{"formula": "Hf3SSe2Te3", "sg": "No. 156", "xc": "rVV10", "bulk modulus [GPa]": 32}
{"formula": "intermetallic RhSn2", "sg": "No. 225", "case": "biaxial ε∥ = -1%, (001) plane", "experiment": "unstrained RhSn2 (I4/mcm): volume 19.37 Å³/atom (diffraction)", "xc": "N12", "average volume per atom [Å³ per atom]": 20.9}
{"formula": "lead mercury zinc telluride PbHg2ZnTe4", "sg": "No. 25", "xc": "r2SCAN0", "calculated lowest direct bandgap [eV]": 1.972}
{"formula": "intermetallic Cr2Mn3Al", "sg": "No. 123", "case": "biaxial ε∥ = +3%, (001) plane", "xc": "revTPSS", "electronic density of states near the Fermi level (within about 0.2 eV) [states/eV per atom]": 0.651, "E(ε) − E(0) [meV atom⁻¹]": 30.02, "average in-plane stress (tensile positive) [GPa]": 14.44}
{"formula": "Al2B4N3P3", "sg": "No. 21", "case": "uniaxially strained by +1.5% along [100]", "xc": "DFT-HSE06", "remark": "doubtful: the step to a band edge, which was taken from another method's bands, may not hold here", "calculated band gap Eg [eV]": 1.15}
{"formula": "CoPtF6", "sg": "R-3", "xc": "PBEsol+DMFT", "largest long-lived d-shell local moment in the paramagnetic state [μB]": 2.909, "maximum instantaneous local moment of a d shell [μB]": 2.927}
{"formula": "magnesium tin telluride MgSnTe", "sg": "No. 216", "xc": "PET-MAD-S 1.6 (machine-learned potential)", "remark": "without LO-TO splitting", "highest phonon wavenumber at q = 0 (without LO–TO splitting) [cm^-1]": 94}
{"formula": "SnCSi6", "sg": "P-42m", "xc": "rSCAN", "average volume per atom [Å³ per atom]": 18.7}